Simulation summary

Ag$_2$HgSe$_2$ (space group C2/m, no. 12), neutral Hg self-interstitial, 35-atom simulation cell by r2SCAN → computed max. energy gap near E$_F$ 0.456 eV, computed energy separation between the highest filled and lowest empty states 0.456 eV
ZnIn$_2$S$_2$Se$_2$ (space group P1, no. 1), substitutional As impurity at the S site (site 2 of 2), 1/10 substitution by GW (G0W0 from r2SCAN) → computed max. energy gap near E$_F$ 1.339 eV, computed energy separation between the highest filled and lowest empty states 1.339 eV
ordered Hg$_{0.375}$Zn$_{0.625}$S$_{0.625}$Se$_{0.375}$ (space group P3m1, no. 156), neutral Se self-interstitial, 48-atom simulation cell by r2SCANh → computed max. energy gap near E$_F$ 0.977 eV, computed energy separation between the highest filled and lowest empty states 0.977 eV
ordered In$_{0.125}$Ga$_{0.375}$Al$_{0.5}$P (space group R3m, no. 160), substitutional Ge impurity at the Al site (site 2 of 4), 1/12 substitution by HSE06 (remark: doubtful: the k-mesh, or the interpolation on it, may be too coarse) → computed max. energy gap near E$_F$ 1.125 eV, net spin magnetization integrated over the cell 1 μB, maximum atom-resolved spin moment 0.119 μB
MgZn3Si2O8 (space group Imm2), neutral Si-on-Zn antisite (4-fold site), 28-atom cell by evGW0@r2SCAN (remark: doubtful) → computed max. energy gap near E$_F$ 2.591 eV
SrAg$_2$Te$_2$ (space group P-3m1, no. 164) by r2SCAN → computed max. energy gap near E$_F$ 1.389 eV, computed energy separation between the highest filled and lowest empty states 1.389 eV
ordered In$_{0.25}$Ga$_{0.25}$Al$_{0.5}$P (space group Pmm2, no. 25), neutral In antisite on the Al site, 64-atom simulation cell by DD-r2SCANH → computed max. energy gap near E$_F$ 2.401 eV, computed energy separation between the highest filled and lowest empty states 2.401 eV
In2Ga3As4Sb (space group I-4m2), neutral Ga-on-In antisite, 30-atom cell by HISS+SOC → computed max. energy gap near E$_F$ 0.504 eV, computed energy separation between the highest filled and lowest empty states 0.504 eV
Sb$_6$S$_2$Se$_4$Te$_3$ (space group P1, no. 1) by r2SCAN0 → computed max. energy gap near E$_F$ 1.168 eV, computed energy separation between the highest filled and lowest empty states 1.168 eV
ordered Ga$_{0.75}$Al$_{0.25}$BN$_2$ (space group P3m1, no. 156) by revTPSS → computed max. energy gap near E$_F$ 2.945 eV, computed energy separation between the highest filled and lowest empty states 2.945 eV
Mg2HfSnO6 (space group R3), neutral Hf-on-Sn antisite, 40-atom cell by r2SCAN → computed max. energy gap near E$_F$ 4.759 eV, computed energy separation between the highest filled and lowest empty states 4.759 eV
GeSe$_2$ (space group I-42d, no. 122) by DD-r2SCANH → computed max. energy gap near E$_F$ 2.875 eV, computed energy separation between the highest filled and lowest empty states 2.875 eV; vs observed: GeSe2 (amorphous): optical gap 2.2 eV (optical absorption)
ordered Sn$_{1.5}$GeSi$_{0.5}$N$_4$ (space group R3m, no. 160) by HSEsol → computed max. energy gap near E$_F$ 1.927 eV, computed energy separation between the highest filled and lowest empty states 1.927 eV
ordered Cd$_{0.625}$Zn$_{0.375}$S$_{0.875}$Se$_{0.125}$ (space group P3m1, no. 156), neutral vacancy on the Cd sublattice (site 3 of 5), 48-atom simulation cell by DD-r2SCANH → computed max. energy gap near E$_F$ 1.640 eV, computed energy separation between the highest filled and lowest empty states 0.000 eV
rock-salt InN (space group Fm-3m), V substituting for In, 1 in 16 by revM06 (remark: doubtful: the run may have ended in a false, metastable or unconverged electronic or spin state) → computed max. energy gap near E$_F$ 2.546 eV, computed energy separation between the highest filled and lowest empty states 2.546 eV; vs observed: undoped InN (P63mc): band gap 0.7 eV (300 K, direct)
wurtzite ZnO, substitutional Te impurity at the Zn site, 5.56% Te doping by DD-RSH-CAM (remark: doubtful) → computed max. energy gap near E$_F$ 2.183 eV; vs observed: undoped ZnO (wurtzite, P63mc): band gap 3.2 eV
Rb$_3$MgH$_5$ (space group I4/mcm, no. 140), substitutional Au impurity at the Mg site, 1/4 substitution by WC → computed max. energy gap near E$_F$ 1.209 eV, computed energy separation between the highest filled and lowest empty states 0.229 eV
Zn$_2$SiO$_4$-II, substitutional C impurity at the Si site, 1/8 substitution by BEEF-vdW → computed max. energy gap near E$_F$ 2.876 eV, computed energy separation between the highest filled and lowest empty states 2.876 eV; vs observed: undoped Zn2SiO4 (willemite, R-3): band gap 5.4 eV
Ba$_2$BiNbO$_6$ (space group C2/m, no. 12), substitutional Sn impurity at the Bi site, 1/4 substitution by HSE06 → computed max. energy gap near E$_F$ 1.606 eV, computed energy separation between the highest filled and lowest empty states 0.000 eV; vs observed: Ba2BiNbO6 (double perovskite, R-3): band gap 2.8 eV (film, 300 K, UV-vis-NIR absorption)
BaBiSe$_3$ (space group P-1, no. 2), neutral vacancy on the Se sublattice (4-fold site), 30-atom simulation cell by HSE06 → computed max. energy gap near E$_F$ 1.321 eV, computed energy separation between the highest filled and lowest empty states 1.321 eV; vs observed: undoped BaBiSe3 (orthorhombic BaBiSe3 type, P212121): band gap 0.9 eV (powder, 300 K, diffuse reflectance)
KAgCdSe2 (space group P-1), S substituting for Se, 1 in 12 by HSE06 → computed max. energy gap near E$_F$ 2.430 eV, computed energy separation between the highest filled and lowest empty states 2.430 eV
half-Heusler TiFeTe, substitutional S impurity at the Te site, 1/16 substitution by PBEsol → computed max. energy gap near E$_F$ 0.959 eV, computed energy separation between the highest filled and lowest empty states 0.959 eV
wurtzite-stannite CZGeS, vanadium atom occupying a Cu lattice site, 1/8 substitution by r2SCAN+D3(BJ)-ATM → computed max. energy gap near E$_F$ 0.327 eV, computed energy separation between the highest filled and lowest empty states 0.000 eV; vs observed: undoped Cu2ZnGeS4 (orthorhombic, Pmn21): band gap 2.1 eV
hexagonal InGaO$_3$ by HSE06 → computed max. energy gap near E$_F$ 3.282 eV, computed energy separation between the highest filled and lowest empty states 3.282 eV; vs observed: InGaO3 (β-Ga2O3 type, C2/m): band gap 3.3 eV (approximate)
MgCd$_5$Zn$_6$S$_9$Se$_3$ (space group Cm, no. 8), closely spaced dopants by HSE06 → computed max. energy gap near E$_F$ 1.635 eV, computed energy separation between the highest filled and lowest empty states 1.635 eV, defect pairing energy (negative when pairing is favourable) 0.022 eV
ZrTi$_2$SiO$_8$ (space group Cmmm, no. 65), neutral Si antisite on the Zr site, 48-atom simulation cell by r2SCAN0 → computed max. energy gap near E$_F$ 4.316 eV, computed energy separation between the highest filled and lowest empty states 4.316 eV
Ag$_3$VSe$_4$ (space group Pmn2$_1$, no. 31), substitutional Mo impurity at the vanadium site, 1/4 substitution by HSE06 (remark: doubtful) → computed max. energy gap near E$_F$ 0.499 eV
B$_4$PAsSb$_2$ (space group R3m, no. 160) by DD-RSH-CAM → computed max. energy gap near E$_F$ 1.064 eV, computed energy separation between the highest filled and lowest empty states 1.064 eV
GeP, sheet by MS0 → computed max. energy gap near E$_F$ 1.893 eV, computed energy separation between the highest filled and lowest empty states 1.893 eV
LaSO (space group Cmce), Cl substituting for S, 8.33% Cl by PBEsol (remark: doubtful: the moment doesn't fit the electron count, so bands are partly filled on this k-mesh) → computed max. energy gap near E$_F$ 1.383 eV, computed energy separation between the highest filled and lowest empty states 0.000 eV; vs observed: LaSO (Cmce): optical gap 2.56 eV (the onset of absorption within the sulphur pairs, at an unstated temperature, by diffuse reflectance, on a powder)
ordered GaP$_{0.75}$As$_{0.25}$ (space group Cmc2$_1$, no. 36), substitutional Si impurity at the As site, 1/4 substitution by HSE06 → computed max. energy gap near E$_F$ 1.618 eV, computed energy separation between the highest filled and lowest empty states 0.000 eV; vs observed: GaP0.75As0.25 (alloy, F-43m): band gap 2.12 eV (300 K, indirect, single-crystal epitaxial film, optical measurement)
Pb6S2Se3Te (space group Pm) by HLE16 → computed max. energy gap near E$_F$ 1.387 eV, computed energy separation between the highest filled and lowest empty states 1.387 eV